{"compound": "trigonal hafnium niobium aluminum carbide (HfNbAlC)", "space_group": "P-3m1", "method": "r2SCAN", "lattice parameter along the a axis [Å]": 3.188, "unit cell dimension c [Å]": 14.12}
{"compound": "tetragonal intermetallic Pt6GaBi", "space_group": "P4/mmm", "method": "PBE", "lattice parameter along the a axis [Å]": 4.072, "unit cell dimension c [Å]": 8.051}
{"compound": "GeBi2Te4", "space_group": "R-3m", "method": "rev-vdW-DF2", "lattice parameter along the a axis [Å]": 4.360, "unit cell dimension c [Å]": 41.46, "lab value": "a = 4.324, c = 41.38 Å (hexagonal)"}
{"compound": "TiIrO4", "space_group": "Cmmm", "method": "PBE", "lattice parameter along the a axis [Å]": 6.480, "cell parameter along the b axis [Å]": 6.529, "unit cell dimension c [Å]": 3.086, "mass per unit volume [g/cm3]": 7.734, "average nearest-neighbor distance [Å]": 1.989, "minimum distance between any two atoms [Å]": 1.984}
{"compound": "hexagonal intermetallic LiMg7", "space_group": "P-6m2", "system": "Cu(Mg) (site 3 of 3), (0001)-oriented, in-plane biaxial strain of +0.5%, 1 of 21 sites doped", "method": "PBEsol", "lattice parameter along the a axis [Å]": 6.373, "unit cell dimension c [Å]": 4.942, "mean dopant-site bond length (CN = 12) [Å]": 3.055, "lattice volume change on a per-atom basis [%]": -2.169}
{"compound": "orthorhombic Al3GaSb3Bi", "space_group": "Pmm2", "system": "Si(Al) (next to 1 Bi and 3 Sb), substitution level 1/12", "method": "r2SCAN", "lattice parameter along the a axis [Å]": 4.396, "cell parameter along the b axis [Å]": 8.817, "unit cell dimension c [Å]": 6.230, "mean dopant-site bond length (CN = 4) [Å]": 2.666, "lattice volume change on a per-atom basis [%]": 0.705}
{"compound": "MAX-phase Ti2CGe", "system": "Al(Ge), dopant: Al, 25%", "method": "r2SCAN", "lattice parameter along the a axis [Å]": 3.081, "unit cell dimension c [Å]": 13.10, "mean dopant-site bond length (CN = 12) [Å]": 2.979, "lattice volume change on a per-atom basis [%]": 1.049}
{"compound": "orthorhombic tantalum tungsten oxide (TaWO4)", "space_group": "Cmmm", "method": "PBE", "lattice parameter along the a axis [Å]": 7.061, "cell parameter along the b axis [Å]": 7.105, "unit cell dimension c [Å]": 2.791, "mass per unit volume [g/cm3]": 10.17, "average nearest-neighbor distance [Å]": 2.012, "minimum distance between any two atoms [Å]": 1.995}
{"compound": "tetragonal Ge5HfN8", "space_group": "I-4", "method": "PBEsol", "lattice parameter along the a axis [Å]": 6.956, "unit cell dimension c [Å]": 6.907}
{"compound": "A15 Nb3Ga", "space_group": "Pm-3n", "system": "Cd substituting for Ga, 12.5% Cd", "method": "PBEsol", "lattice parameter along the a axis [Å]": 5.133, "mean dopant-site bond length (CN = 12) [Å]": 2.935, "lattice volume change on a per-atom basis [%]": 0.889}
{"compound": "trigonal InB2PAs2", "space_group": "P3m1", "system": "C(B) (next to 4 As), substitution level 1/8", "method": "r2SCAN", "lattice parameter along the a axis [Å]": 3.625, "unit cell dimension c [Å]": 9.139, "mean dopant-site bond length (CN = 4) [Å]": 2.162, "lattice volume change on a per-atom basis [%]": -0.092}
{"compound": "orthorhombic Ti2HfCN2", "space_group": "Imm2", "method": "PBEsol", "lattice parameter along the a axis [Å]": 3.082, "cell parameter along the b axis [Å]": 4.334, "unit cell dimension c [Å]": 9.250}
{"compound": "rhombohedral Si3C", "space_group": "R3m", "method": "PBEsol", "lattice parameter along the a axis [Å]": 3.292, "unit cell dimension c [Å]": 18.05}
{"compound": "rhombohedral gallium aluminum arsenide (Ga5AlAs6)", "space_group": "R3", "method": "PBEsol", "lattice parameter along the a axis [Å]": 6.918, "unit cell dimension c [Å]": 19.75}
{"compound": "GeSi11", "space_group": "Cm", "method": "PBEsol", "lattice parameter along the a axis [Å]": 14.34, "cell parameter along the b axis [Å]": 3.848, "unit cell dimension c [Å]": 9.202}
{"compound": "rhombohedral cadmium mercury sulfide (CdHgS2)", "space_group": "R3m", "system": "Se(S) (next to 3 Cd and 1 Hg), substitution level 1/14", "method": "r2SCAN", "lattice parameter along the a axis [Å]": 4.195, "unit cell dimension c [Å]": 20.50, "mean dopant-site bond length (CN = 4) [Å]": 2.648, "lattice volume change on a per-atom basis [%]": 0.915}
{"compound": "trigonal titanium tantalum niobium carbide (TiTaNbC3)", "space_group": "P3m1", "method": "PBE", "lattice parameter along the a axis [Å]": 3.140, "unit cell dimension c [Å]": 7.669}
{"compound": "trigonal In2AlAs2Sb", "space_group": "P3m1", "method": "PBEsol", "lattice parameter along the a axis [Å]": 4.307, "unit cell dimension c [Å]": 10.63}
{"compound": "rhombohedral gallium aluminum oxide (GaAl3O6)", "space_group": "R3", "method": "LDA", "lattice parameter along the a axis [Å]": 4.785, "unit cell dimension c [Å]": 12.99}
{"compound": "monoclinic yttrium tantalum niobium oxide (Y2TaNbO8)", "space_group": "C2", "method": "r2SCAN", "lattice parameter along the a axis [Å]": 7.024, "cell parameter along the b axis [Å]": 10.97, "unit cell dimension c [Å]": 5.072}
{"compound": "NaCl-type neodymium mononitride", "method": "PBE", "lattice parameter along the a axis [Å]": 5.098, "mass per unit volume [g/cm3]": 7.934, "average nearest-neighbor distance [Å]": 2.549, "average distance from Nd to its 6 nearest neighbors [Å]": 2.549, "lab value": "a = 5.151 Å (NaCl type), density = 7.69 g/cm³ (cubic, theoretical density)"}
{"compound": "monoclinic scandium tantalate", "space_group": "C2/m", "method": "PBEsol", "lattice parameter along the a axis [Å]": 12.86, "cell parameter along the b axis [Å]": 3.899, "unit cell dimension c [Å]": 6.804, "mass per unit volume [g/cm3]": 5.908, "average nearest-neighbor distance [Å]": 1.936, "β angle of the conventional unit cell [deg]": 107.2}
{"compound": "rhombohedral SnPS3", "space_group": "R-3", "method": "r2SCAN+rVV10", "lattice parameter along the a axis [Å]": 6.583, "unit cell dimension c [Å]": 19.17, "mass per unit volume [g/cm3]": 3.405, "average nearest-neighbor distance [Å]": 2.205, "mean layer spacing [Å]": 6.389, "lab value": "SnPS3 (Pc): density = 3.56 g/cm³"}
{"compound": "ε-hafnium dihydride", "space_group": "I4/mmm", "method": "PBEsol", "lattice parameter along the a axis [Å]": 3.469, "unit cell dimension c [Å]": 4.234, "mass per unit volume [g/cm3]": 11.76, "average nearest-neighbor distance [Å]": 2.032, "minimum distance between any two atoms [Å]": 2.032, "lab value": "a = 3.478, c = 4.361 Å (diffraction), density = 11.4 g/cm³ (tetragonal, 298 K)"}
{"compound": "vanadium diselenide", "system": "sheet, in-plane strain εxx = εyy = +1.5%", "method": "PBEsol", "remark": "not the ground state", "lattice parameter along the a axis [Å]": 3.314, "thickness t measured between outermost atomic centres [Å]": 3.122}
{"compound": "monoclinic zirconium tantalum carbide (ZrTa7C8)", "space_group": "P2/m", "method": "r2SCAN", "lattice parameter along the a axis [Å]": 5.504, "cell parameter along the b axis [Å]": 3.179, "unit cell dimension c [Å]": 10.54, "β angle of the conventional unit cell [deg]": 100.0}
{"compound": "monoclinic MgP2TiS6", "space_group": "C2", "method": "PBE+D3(BJ)", "remark": "not the ground state", "lattice parameter along the a axis [Å]": 5.998, "cell parameter along the b axis [Å]": 10.39, "unit cell dimension c [Å]": 6.578, "mass per unit volume [g/cm3]": 2.775, "average nearest-neighbor distance [Å]": 2.158, "β angle of the conventional unit cell [deg]": 107.6}
{"compound": "orthorhombic cadmium orthostannate", "space_group": "Pbam", "system": "Al(Cd), substitution level 1/8", "method": "PBEsol", "lattice parameter along the a axis [Å]": 5.506, "cell parameter along the b axis [Å]": 9.941, "unit cell dimension c [Å]": 3.204, "mean dopant-site bond length (CN = 6) [Å]": 2.046, "lattice volume change on a per-atom basis [%]": -1.697}
{"compound": "GeSi9C4", "space_group": "Cm", "system": "As substituting for Si (site 4 of 9), 1 in 18", "method": "r2SCAN", "lattice parameter along the a axis [Å]": 14.98, "cell parameter along the b axis [Å]": 3.417, "unit cell dimension c [Å]": 8.472, "average distance from the dopant atom to the nearest neighboring atom [Å]": 1.997, "lattice volume change on a per-atom basis [%]": 0.416}
{"compound": "coloradoite (mercuric telluride)", "method": "PBEsol", "lattice parameter along the a axis [Å]": 6.526, "lab value": "a = 6.44 Å (sphalerite)"}
{"compound": "α-quartz germania", "method": "PBE", "lattice parameter along the a axis [Å]": 5.086, "unit cell dimension c [Å]": 5.787, "mass per unit volume [g/cm3]": 4.020, "average nearest-neighbor distance [Å]": 1.780, "minimum distance between any two atoms [Å]": 1.780, "lab value": "a = 4.989, c = 5.653 Å (single crystal, 295 K, single-crystal X-ray diffraction), density = 4.28 g/cm³ (hexagonal quartz-like)"}
{"compound": "zinc-blende mercuric selenide", "space_group": "F-43m", "method": "PBE", "lattice parameter along the a axis [Å]": 6.264, "mass per unit volume [g/cm3]": 7.553, "average nearest-neighbor distance [Å]": 2.713, "average distance from Se to its 4 nearest neighbors [Å]": 2.713, "lab value": "a = 6.085 Å, density = 8.25 g/cm³ (sphalerite)"}